Calculated properties

r2SCAN+SOC gives MoIr₂Al [#123] a volume of 14.1 Å³/atom.
In experiments on Fe2P2O7 (P21/c), the volume is 10.37 Å³/atom (296 K, diffraction). r2SCAN+rVV10 predicts that Fe₂P₂O₇ (iron(II) pyrophosphate) [#14] has a volume of 10.9 Å³/atom.